Calculated properties

Compound & Symmetry & System & observed & Functional & Remark & Result \\
\hline
α-quartz SiO$_2$(0001) slab terminated with 9.7 fluorine atoms per nm² & - & etch step (*O)SiF3 + HF(g) + H2O(g) → *OH + H2O(g) + SiF4(g) (HF breaking the last Si-O back bond, with H2O as the proton's relay; once the site has reacted with 1 HF), 1.44 nm² surface cell & - & HSE06-D3(BJ)//r2SCAN+rVV10 with a CCSD(T) cluster correction & r2SCAN+rVV10 missed its lab check on barriers; a higher saddle may lie on the way; the saddle covers only a later part of the step & activation barrier relative to the adsorbed reactants 1.15 eV; barrier height relative to the separated reactants 0.51 eV; maximum energy increase from any state to any later state along the reaction path, counting desorption 1.15 eV \\
CH$_3$C(O)NCH(a) → CH$_3$C(O)NC(a) + H(a) on the Ir(111) facet & - & - & - & r2SCAN+rVV10//rev-vdW-DF2 & the same calculation in rev-vdW-DF2 missed its lab check; no saddle, as the path falls straight to the products & peak energy of the proposed reaction pathway with respect to the adsorbed reactant 0.59 eV \\
SrGeO$_3$ & Pm$\bar{3}$m & - & band gap 2.7 eV (cubic perovskite) & HSE06 on r2SCAN+rVV10 geometries & its symmetry isn't settled & calculated bandgap 2.10 eV \\
a-InGaZnO$_4$ & - & O atom (bonded to 1 In and 3 Zn; 3.82 Å from the defect) at an O vacancy (charge +2; the missing O was bonded to 1 In, 1 Ga and 2 Zn; nearest metals Zn at 1.9 Å, Ga at 2.4 Å, Zn at 2.5 Å, In at 2.6 Å and Ga at 3.4 Å) & - & HSE06 on r2SCAN geometries & such values missed their lab check; a learned potential made the glass; includes a lasting rearrangement of the glass & ¹⁷O C_Q -1.75 MHz \\
V_O near the a-HfO$_2$/a-InGaZn$_4$O$_7$ interface & - & 4.0 Å deep in the a-InGaZn$_4$O$_7$ layer measured from interface 1, bonded to 1 In and 3 Zn & - & r²SCAN & one site in one model; shallow levels aren't counted; a nearby site is lower; a lower state of another sort isn't counted; a lower structure may be missing & stable charge state q for any E$_F$ in the a-InGaZn$_4$O$_7$ gap 2 e \\
m-phase HfO$_2$ (P21/c) containing yttrium at 6.25% and niobium at 6.25% of all cations & - & ε$_{xx}$ = ε$_{yy}$ = +2% referred to the polar phase's (001) plane, this phase's own lowest-energy orientation, one SQS realization, Hf$_{28}$Y$_2$Nb$_2$O$_{64}$ & - & r2SCAN+rVV10 & - & density ρ 9.563 g/cm3; effective polar phonon frequency ω$_{eff}$ 338 cm-1 \\
rock salt-type GaN:In (16.7% of cations) & - & zero pressure, one Ga$_{40}$In$_8$N$_{48}$ SQS & - & PBEsol & the same calculation in r2SCAN+rVV10 missed its lab check & total energy difference with respect to the wurtzite phase 798.8 meV per formula unit \\
gaseous HNMe2 & - & name: dimethylamine & - & CCSD(T)//ωB97X-D3(BJ) & - & ionisation energy (vertical) 9.01 eV; adiabatic ionization potential 8.29 eV \\
reaction Al(CH3CH(CH2)CH3)3(g) + CoH(PF3)4(g) → CoAl(s) + 3 CH3C(CH2)CH3(g) + 4 PF3(g) + 2 H2(g) & - & - & - & rev-vdW-DF2 & this method missed its lab check, putting depositions too far uphill & ΔE$_{rxn}$ (electronic) 2.96 eV; ΔG at 200 °C with each gas at 1 bar -2.79 eV; ΔG at 300 °C with each gas at 1 bar -3.84 eV; ΔG at 400 °C with each gas at 1 bar -4.88 eV \\
single Ga atom on freestanding single-vacancy (SV) graphene, one C atom removed & - & - & - & rev-vdW-DF2 on r2SCAN+rVV10 geometries & the same calculation in r2SCAN+rVV10 missed its lab check & E$_{bind}$ at the most favourable binding site, free-atom reference, positive when bound 4.23 eV; penetration transition-state energy vs. free atom -2.54 eV; energy at the global minimum site vs. adatom on the pristine sheet -3.21 eV; E$_{TS}$ for penetration vs. adatom on the pristine sheet -1.52 eV \\
diamond cubic Si & Fd-3m & Ge on Si's site next to interstitial N, charge 0, spin 1/2, about Cs symmetry, nucleus: Si with 1 N at 1.73 Å and 3 Si at 2.29 to 2.66 Å, with the most spin & - & PBEsol on HSE06 geometries & the isotropic part lacks core polarization & ²⁹Si isotropic hf coupling (A$_{xx}$ + A$_{yy}$ + A$_{zz}$)/3 -109 MHz; axial component b of the ²⁹Si hyperfine tensor (A∥ = a + 2b) -34.8 MHz \\
gas-phase ion-pair formation e⁻ + SbH2(NMe2) → SbH(NMe2)⁺ + H⁻ + e⁻ & - & - & - & r2SCAN-D4//ωB97X-D3(BJ) & not checked against measurements & thermochemical threshold at 0 K 8.64 eV \\
bare (110) face of tungsten & - & reaction SiH3(NiPr2) → SiH3* + NiPr2* (SiH3(NiPr2) = (diisopropylamino)silane), 1.13 nm² supercell & - & rev-vdW-DF2//r2SCAN+rVV10 & not checked against measurements & ΔE$_{rxn}$ (separated reactants → adsorbed products, surface annealed) -3.00 eV \\
gaseous SnF2(NH2)⁻ & - & singlet, anion of: amidodifluorotin & - & ωB97X-D3(BJ) & - & Hirshfeld charge q(Sn) 0.16 e; lowest Hirshfeld (stockholder) charge at any one fluorine centre -0.42 e; most positive Hirshfeld charge on a single F atom -0.41 e; Hirshfeld group charge q(NH2) of the amido ligand -0.33 e \\
CH$_3$CH$_2$CH$_2$CH adsorbed on the Si-terminated C54 TiSi$_2$(111) surface & - & - & - & r2SCAN+rVV10//rev-vdW-DF2 & the same calculation in rev-vdW-DF2 missed its lab check & formation energy referenced to gas-phase CH$_4$ and H$_2$ 2.95 eV \\
gas-phase reaction Al(OMe)3 → Al(OMe)2 + OMe & - & - & - & r2SCAN-D4//PBE0-D3(BJ) & not checked against measurements & ΔH$_{diss}$(298 K) of the bond 443.5 kJ/mol \\
bare Mo(110) versus amorphous Ta2O5 with 4.7 OH per nm² & - & initial uptake of tricarbonyl(cycloheptatriene)molybdenum with no inhibitor, precursor at 10 Pa & - & transition-state theory on r2SCAN+rVV10 (no better than guessing on published processes) & this method missed its lab check on sticking probabilities; first steps on ideal surfaces, not a film's selectivity; one patch of a glass that a learned potential made; the limits are for a further step that takes 1 s or no time; the slab has a lower form; this approach missed its lab check on selectivity; uptake on Mo(110) may be too high & lower bound on log10(r$_{uptake}$ on Mo(110) / r$_{uptake}$ on Ta$_2$O$_5$) at 150 °C 0.0; lower bound on log10(r$_{uptake}$ on Mo(110) / r$_{uptake}$ on Ta$_2$O$_5$) at 250 °C 4.9; lower bound on log10(r$_{uptake}$ on Mo(110) / r$_{uptake}$ on Ta$_2$O$_5$) at 350 °C 5.0; upper estimate of log10 of the uptake rate on Mo(110) relative to Ta$_2$O$_5$ at 150 °C 8.6; upper estimate of log10 of the uptake rate on Mo(110) relative to Ta$_2$O$_5$ at 250 °C 8.9; upper estimate of log10 of the uptake rate on Mo(110) relative to Ta$_2$O$_5$ at 350 °C 8.6 \\
aqueous-phase rupture of the Sn–O linkage by H$_3$PO$_4$ in a tin-oxo photoresist modeled as the cluster Sn(CH$_3$)(OH)$_2$-OSn(OH)$_2$CH$_3$ & - & with 3 extra explicit water molecules and 1 M etchant, route where the new group first attaches to the metal & - & ωB97M-V/C-PCM//B3LYP-D4 & this method missed its lab check; includes the metal's uptake of water; the metal may hold too few waters; forms with a further bridge, which can be much lower, were left out & ΔG$_{RC}$ relative to isolated reactants (T = 25 °C) -14.3 kJ/mol; relative Gibbs energy of intermediate 1 (bond intact, new group other than H2O on the metal center, 25 °C, separated reactants = 0) -26.6 kJ/mol; ΔG(separated reactants → TS2) at 25 °C with 3 H transfers in TS2 -14.9 kJ/mol; second-intermediate free energy referenced to the free reactants (bond not yet broken, entering group other than water bonded to the metal, 25 °C) -38.0 kJ/mol; product-complex free energy at 25 °C, referenced to the free reactants -37.9 kJ/mol \\
bilayer of α-In2Se3-type Ga2S3 (fourfold side down) sliding from AbBcA BaAcB to AbBcA CbBaC stacking & - & stacking order: bottom → top, anions: uppercase & - & optB86b-vdW & not checked against measurements & lattice constant (fixed at the monolayer value) 3.610 Å; change in the vacuum-to-vacuum electric potential difference, top minus bottom -40.2 mV; switchable out-of-plane polarization P_2D (half the absolute change in dipole per area) 0.178 pC/m \\
the gas-phase dissociative electron attachment e⁻ + Ge(SiH3) → Ge + SiH3⁻ & - & - & - & ωB97M-V//ωB97X-D3(BJ) & not checked against measurements; an atom's spin-orbit lowering may be too small & thermochemical threshold at 0 K 0.91 eV \\
fluorinated bixbyite In2O3(111), with 3.4 bridging F per nm² & - & etch step HBr(g) → Br (on 3 In) + H (on 1 O) (HBr splitting its H-Br bond, starting over In and O), 1.78 nm² cell & - & rev-vdW-DF2//r2SCAN+rVV10 & not checked against measurements & energy of reaction (infinitely separated reactants to product) -1.78 eV \\
Cu & Fm-3m & solute Mo on the (111) surface, unreconstructed, with the B step (close-packed, with a triangular microfacet), on the vicinal (332) surface with terraces 11.7 Å wide, one Mo per 7.6 Å of step, with Mo attached to the step as an adatom & - & r2SCAN+rVV10 on rescaled PBEsol geometries & relaxed with another moment than this method's; a lower electronic state may be missing & Mo magnetic moment 3.2 μ_B \\
gaseous Y(tfac)3 & - & tfac: trifluoroacetylacetonato & - & PBE0-D3(BJ) & - & Y-O internuclear separation (center-ligand) 2.247 Å; intrinsic atomic orbital charge on the central Y 1.47 e; q(Y) of the central atom from Bader analysis 2.35 e \\
BP & F$\bar{4}$3m & undissociated screw dislocation, Burgers vector 1/2⟨110⟩, line along ⟨110⟩, core structure: glide set, reconstructed with a double period, dipole array with cores 16 Å apart & - & r²SCAN & not checked against measurements & θ$_{min}$ (dislocation core) 90 degrees; largest bond angle in the core 127 degrees; minimum relative change in atomic Voronoi volume at the dislocation core, relative to bulk -4.2 %; max. ΔV/V$_{bulk}$ of the atomic Voronoi cells at the core 14.0 % \\